compound & space group & system & method & remark & result & experimental value \\
\hline
As2Br2MnV & Pm & - & PBE & - & maximum atom-resolved spin moment 2.939 μB & - \\
Rb2MnSe2 (rubidium manganese selenide) & Ibam & +2.4% biaxial strain in the (100) plane & PBE & - & maximum atom-resolved spin moment 4.194 μB; E_strained − E_unstrained 3.837 meV per atom; half-trace of the in-plane stress tensor (compression negative) 0.715 GPa & - \\
rhombohedral BiFeO3 & R3c & +2% uniaxial strain along [0001] & PBEsol & - & maximum atom-resolved spin moment 3.629 μB; E_strained − E_unstrained 1.545 meV per atom; uniaxial tensile stress (negative in compression) 2.365 GPa & BiFeO3 (R3c): ordered moment 3.9 μB (for Fe, give or take 0.2, including the spin that spreads onto neighbouring oxygen, at 5 K, by inelastic neutron scattering, on a single crystal) \\
EuSrTi2O6 (europium strontium titanium oxide) & P4/mmm & - & PBEsol & - & maximum atom-resolved spin moment 6.455 μB & - \\
Mn2P2S3Se3 & R3 & +0.5% biaxial strain in the (0001) plane & vdW-DF-cx & - & maximum atom-resolved spin moment 4.304 μB & unstrained MnPS1.5Se1.5 (alloy, layered rhombohedral, MnPSe3 type, R-3): ordered moment 4.37 μB (for Mn, 15 K, neutron magnetic PDF) \\
Li6Ti2CrF18 (lithium titanium chromium fluoride) & P-3m1 & - & r2SCAN & - & maximum atom-resolved spin moment 1.960 μB & - \\
Ti4MnAs (titanium manganese arsenide) & P4/mcc & - & PBE & - & maximum atom-resolved spin moment 0.000 μB & - \\
LuCoNi4Pb & Pnma & - & PBE & - & maximum atom-resolved spin moment 1.380 μB & - \\
PrVO3 (praseodymium vanadium oxide) & Pm-3m & - & SCAN & - & maximum atom-resolved spin moment 2.170 μB & PrVO3 (P21/c): ordered moment 1.62 μB (single crystal, for Pr, 10 K, single-crystal neutron diffraction) \\
Hf3VO8 (hafnium vanadium oxide) & Amm2 & - & PBE & - & maximum atom-resolved spin moment 1.030 μB & - \\
MnVO3 (manganese vanadium oxide) & R-3 & at 6 GPa & r2SCAN & - & maximum atom-resolved spin moment 4.238 μB & - \\
K2AgFeF6 (potassium silver iron fluoride) & Fm-3m & +2% uniaxial strain along [111] & PBE+U & not the ground state & maximum atom-resolved spin moment 4.342 μB & - \\
iron orthotantalate & C2/m & - & r2SCAN & - & maximum atom-resolved spin moment 4.149 μB; relative total energy (P21/c phase taken as zero) -22.75 meV per atom & FeTaO4 (P42/mnm): ordered moment 2.96 μB (for Fe, 77 K) \\
crocoite (lead(II) chromate) & - & - & r2SCAN & - & maximum atom-resolved spin moment 0.000 μB & - \\
Ba2CoGa3O8 (barium cobalt gallium oxide) & P2_1 & - & PBE+U & - & maximum atom-resolved spin moment 3.010 μB & - \\
Ni2PbSnO7 & Ima2 & - & r2SCAN & - & maximum atom-resolved spin moment 1.080 μB & - \\
WTi2ReS8 (tungsten titanium rhenium sulfide) & P-6m2 & - & PBE+rVV10L & - & maximum atom-resolved spin moment 0.422 μB & - \\
Cr2SO4F2 & C2/c & - & r2SCAN & - & maximum atom-resolved spin moment 3.740 μB & - \\
Mn3Co6Zn2Sb (manganese cobalt zinc antimonide) & P-3m1 & - & PBE & - & maximum atom-resolved spin moment 2.742 μB & - \\
HfTiV2O8 (hafnium titanium vanadium oxide) & Pm & - & PBE & - & maximum atom-resolved spin moment 1.016 μB & - \\
Mg14CuMnO16 & P4/mmm & - & PBEsol & - & maximum atom-resolved spin moment 4.048 μB & - \\
praseodymium sesquioxide & P-3m1 & +1% uniaxial strain along [0001] & MS2 & - & maximum atom-resolved spin moment 1.886 μB & - \\
PbFe2F8 (lead iron fluoride) & I422 & - & PBE+U & - & maximum atom-resolved spin moment 4.410 μB & - \\
Na2Mn2Ag3O6 (sodium manganese silver oxide) & P-31m & - & PBE+U & - & maximum atom-resolved spin moment 3.860 μB & - \\
Co2Ge2NiPtSi2 & Pmm2 & - & PBEsol & - & maximum atom-resolved spin moment 0.452 μB & - \\
BaMnSb2 & I4/mmm & +1% biaxial strain in the (001) plane & PBE+U & - & maximum atom-resolved spin moment 4.395 μB & BaMnSb2 (I4/mmm): ordered moment 3.95 μB (for Mn, at 4 K, by neutron diffraction, on a single crystal) \\
Nd2PtO4 & Fmmm & - & HSE06 & doubtful: differences from other cells or methods may come from unequal k-meshes, smearings or other settings & maximum atom-resolved spin moment 2.831 μB & - \\
Cl2InP2V & Pm & - & r2SCAN & - & maximum atom-resolved spin moment 1.909 μB & - \\
MnNiZn2Te4 (manganese nickel zinc telluride) & Pmm2 & -1% biaxial strain in the (001) plane & PBE & doubtful & maximum atom-resolved spin moment 4.013 μB; E_strained − E_unstrained 0.586 meV per atom; half-trace of the in-plane stress tensor (compression negative) -0.302 GPa & - \\
CaCu3Mn4O12 (calcium copper manganese oxide) & Im-3 & - & PBE+U & - & maximum atom-resolved spin moment 3.700 μB & - \\
MnTe & P63/mmc & - & RPBE & - & maximum atom-resolved spin moment 3.835 μB & ordered moment 4.62 μB (for Mn, at 2 K, by neutron diffraction, on a single crystal) \\
Cd2Co12Si7 (cadmium cobalt silicide) & P-6 & - & PBE & - & maximum atom-resolved spin moment 0.720 μB & - \\